Crystal & Space group & Case & Method & Remark & Result & measured \\
\hline
Zr$_2$Hf$_2$PtSe$_{10}$ & P3m1, #156 & - & HSE06 & - & calculated smallest direct gap 1.563 eV & - \\
Zr$_4$HfAlN$_6$ & C2/m, #12 & (001) biaxial strain, ε = -1% & HISS & - & calculated band gap 0.00 eV & - \\
Cu2LaYS4 & I-4m2 & - & r2SCAN & doubtful & hole mass (harmonic mean over directions) 0.829 m_e & - \\
FeZn2 & I4/mmm & spins parallel & LDA & - & magnetic moment 0.77 μB per atom & - \\
CaYLi$_2$Ga$_2$ & P$\bar{3}$m1, #164 & - & PET-OMat-S (machine-learned potential) & - & formation energy -0.35 eV per atom & - \\
W$_8$Pt & I4/mmm, #139 & at p = 12 GPa & PBEsol & - & volume 15.2 Å³ per atom & - \\
Ba$_2$GaSb$_2$ & Cmc2$_1$, #36 & - & r2SCAN & - & volume 38.7 Å³ per atom & - \\
InGa$_5$P$_2$As$_4$ & Pm, #6 & (001) plane strained biaxially by +2.4%, remaining dimensions unchanged & r2SCAN & - & hole mass (harmonic mean over directions) 0.120 m_e; energy relative to the unstrained cell 14.21 meV/atom; mean in-plane stress, positive in tension 3.934 GPa & - \\
CsCrSb$_2$S$_7$ & C2, #5 & parallel spins & LDA & doubtful: the cell isn't fully relaxed & magnetic moment 0.27 μB per atom & - \\
Sr3PbH2 & Cmcm & - & HSE06 & - & calculated band gap 0.50 eV & - \\
MgAu2Ga & Fm-3m & - & HSE06 & - & formation energy -0.39 eV per atom & - \\
Al$_6$C$_3$N$_2$ & R$\bar{3}$m, #166 & - & MACE-MPA-0 (machine-learned potential) & - & bulk modulus 189 GPa & - \\
9R-barium metasilicate & - & - & HSE06 & - & volume 11.7 Å³ per atom & - \\
LuPd$_3$Au & P1, #1 & ordering with P1 symmetry, 44% of pairs unlike & PET-OMAD-S (machine-learned potential) & - & transverse speed of sound in a polycrystal 1.833 km/s; elastic Debye temperature 240.5 K & - \\
MnGeBr$_4$ & C2/m, #12 & in the MnGeCl$_4$ lattice & r2SCANh & - & calculated band gap 3.00 eV & - \\
YP5 & P21/m & +1% uniaxial strain along [100] & HSE06 & - & longest distance from P to its first shell of neighbours 2.198 Å; mean transverse strain -0.164 % & - \\
Au$_6$In$_2$Sn & C2/m, #12 & - & HSE06 & - & formation energy -0.12 eV per atom & - \\
MoNi$_7$ & P$\bar{6}$m2, #187 & - & HSE06 & without LO-TO splitting & highest zone-center phonon 292 cm⁻¹ & - \\
Ag$_2$ZnSiS$_4$ & Pc, #7 & at p = 1.5 GPa & HSE06 & - & calculated smallest direct gap 3.149 eV; hole mass (harmonic mean over directions) 0.837 m_e & Ag2ZnSiS4 (Pc) at ambient pressure: optical gap 3.28 eV \\
K$_2$BaTa$_2$O$_7$ & I4/mmm, #139 & - & LDA & - & electron effective mass 0.42 electron masses & - \\
Zr3Au3Zn3Al2Ga & P-1 & on the lattice of Ti3Au3Zn3Al2Ga & r2SCAN & - & calculated band gap 0.00 eV & - \\
Au$_3$Cu$_2$ & R$\bar{3}$m, #166 & - & SevenNet-l3i5 (machine-learned potential) & - & shear modulus (Hill average) 18.76 GPa; Young's modulus (Hill average) 53.75 GPa; elastic constant C11 163.1 GPa; elastic constant C12 131.5 GPa; elastic constant C13 106.4 GPa; elastic constant C33 183.6 GPa & - \\
AgHF$_2$ (silver bifluoride) & P6$_3$/mmc, #194 & - & Hartree-Fock & - & volume 15.8 Å³ per atom & - \\
GaSe (gallium selenide) & I4/mmm, #139 & - & PBEsol & - & volume 19.9 Å³ per atom & GaSe (P63/mmc): volume 24.13 Å³/atom (diffraction) \\
RuLaK$_{2}$O$_{6}$ & Fm$\bar{3}$m & - & MACE-MPA-0 (machine-learned potential) & - & bulk modulus 98 GPa & - \\
Pb8S5Se3 & C2/m & C2/m order with 46% unlike pairs & PBEsol & - & formation energy -0.54 eV per atom & - \\
Ta$_2$Cr$_3$Fe & R$\bar{3}$m, #166 & - & PET-OMat-S (machine-learned potential) & - & bulk modulus 226 GPa & - \\
FeCo$_2$B & Pnma, #62 & (100) biaxial strain, ε = +0.5% & PBEsol & - & lattice constant a 5.161 Å; lattice constant b 6.517 Å; lattice constant c 4.370 Å; density 8.338 g/cm³; mean distance to the nearest neighbour 2.032 Å; shortest distance from Co to its first shell of neighbours 2.016 Å & - \\
Cr$_2$FeGaN & P4/mmm, #123 & - & PBEsol+SOC & - & density of states within about 0.2 eV of the Fermi level 0.826 states/eV per atom; largest spin moment on one atom 1.257 μB; largest orbital moment on one atom, in size 0.061 μB & - \\
La$_2$AsPO$_8$ & I$\bar{4}$, #82 & uniaxial strain ε = +2% along [100] & PBEsol & - & energy relative to the unstrained cell 1.521 meV/atom; uniaxial stress, positive in tension 1.995 GPa & - \\
Mg5Pd4Fe & P4/mmm & - & LDA & doubtful & density of states within about 0.2 eV of the Fermi level 0.448 states/eV per atom & - \\
rock-salt ScN & Fm-3m & +0.5% biaxial strain in the (001) plane & r2SCAN & - & energy relative to the unstrained cell 0.705 meV/atom; mean in-plane stress, positive in tension 2.275 GPa & - \\